crystal; space group; case; functional; remark; result; measured
BiAsSe3; R3m; -; LDA (VWN); -; calculated smallest direct gap 0.459 eV; -
TlAgMnSnCl6; R3; -; r2SCAN; -; volume 26.7 Å³/atom; -
cation-ordered rock-salt lithium orthoniobate; -; -; HSE06; -; calculated band gap 5.65 eV; -
BeCu2GeSe4; Ama2; -; HSE06; -; calculated band gap 0.00 eV; -
HgMg₅Se₃Te₃; P3m1; -; HSE06; -; calculated band gap 1.55 eV; -
IrSn₂; Fm-3m; biaxially strained by -0.75% in the (110) plane; HSE06; -; "density of states within about 0.2 eV of the Fermi level 0.342 states/eV per atom; mean Fermi velocity 8.989 10⁵ m/s"; -
ScMn2; Fd-3m; -; PBEsol+SOC; doubtful; "density of states within about 0.2 eV of the Fermi level 1.277 states/eV per atom; largest spin moment on one atom 0.187 μB"; -
MnFe2PtPd2; C2/m; on the lattice of MnFe2PtNi2; LDA; -; magnetic moment 1.37 μB/atom; -
BiSF; Pnma; -; BEEF-vdW; -; formation energy -1.37 eV/atom; -
BeHg₃S₄; P-43m; -; r2SCAN; -; bulk modulus 67 GPa; -
NpPd₂Si₂; I4/mmm; biaxially strained by +1.2% in the (110) plane; PBEsol; "not the ground state; doubtful: the result may have an error that comes from the set-up or the analysis"; largest spin moment on one atom 3.410 μB; -
IrGa2O6; Pnnm; -; HSE06; doubtful: the average over energy may be far from the value at the Fermi level itself, and can even change the other way; density of states within about 0.4 eV of the Fermi level 0.127 states/eV per atom; -
AuMgRbTe₂; I-4m2; -; AM05; -; volume 30.9 Å³/atom; -
CaNbVO6; Cm; -; r2SCAN+rVV10; -; "onset of strong absorption (10 per μm) 3.073 eV; reflectance at 589 nm 17.12 %; refractive index at 589 nm 2.412; extinction coefficient at 589 nm 0.000; refractive index at 193 nm 2.031; extinction coefficient at 193 nm 1.254"; -
BaIn6Si2; P4/mmm; -; HSE06; -; bulk modulus 43 GPa; -
ZrSn3S4Te4; C2; -; PBEsol; -; "density 5.522 g/cm³; mean distance to the nearest neighbour 2.673 Å; lattice constant a 13.13 Å; lattice constant b 7.728 Å; lattice constant c 7.570 Å; β of the conventional cell 121.8 °"; -
AlMn₃Mo₂; Cmmm; -; PBEsol; -; volume 12.5 Å³/atom; -
ScGeBiTe4; -; sheet, +1% biaxial strain in its plane; HSE06; doubtful; ionization potential 6.24 eV; -
Ag₈In₃Sn; R3m; constrained to the Cu₈In₃Sn lattice; HSE06; -; density of states within about 0.4 eV of the Fermi level 0.183 states/eV per atom; -
Ag₂GeSe₂Te₂Zn; C2; -; PET-OMat-S (machine-learned potential); -; bulk modulus 43 GPa; -
AgNi₂Sn₆; C2/m; -; r2SCAN; -; density of states within about 0.2 eV of the Fermi level 0.429 states/eV per atom; -
FePt₃Rh₂; Cm; constrained to the FeCo₂Pt₃ lattice; PBEsol; -; "density of states within about 0.2 eV of the Fermi level 1.345 states/eV per atom; spin polarisation near the Fermi level 2.06 %; largest spin moment on one atom 2.579 μB"; -
silver metasilicate; P2₁2₁2₁; -0.8% [010] uniaxial strain; MACE-MPA-0+D3(BJ) (machine-learned potential); -; volume 13.6 Å³/atom; unstrained Ag2SiO3 (P212121): volume = 13.35 Å³/atom (diffraction)
CrN; I4/mmm; -; HSE06; -; largest spin moment on one atom 2.677 μB; CrN (orthorhombic antiferromagnetic, Pnma): ordered moment = 2.36 μB (for Cr, neutron diffraction)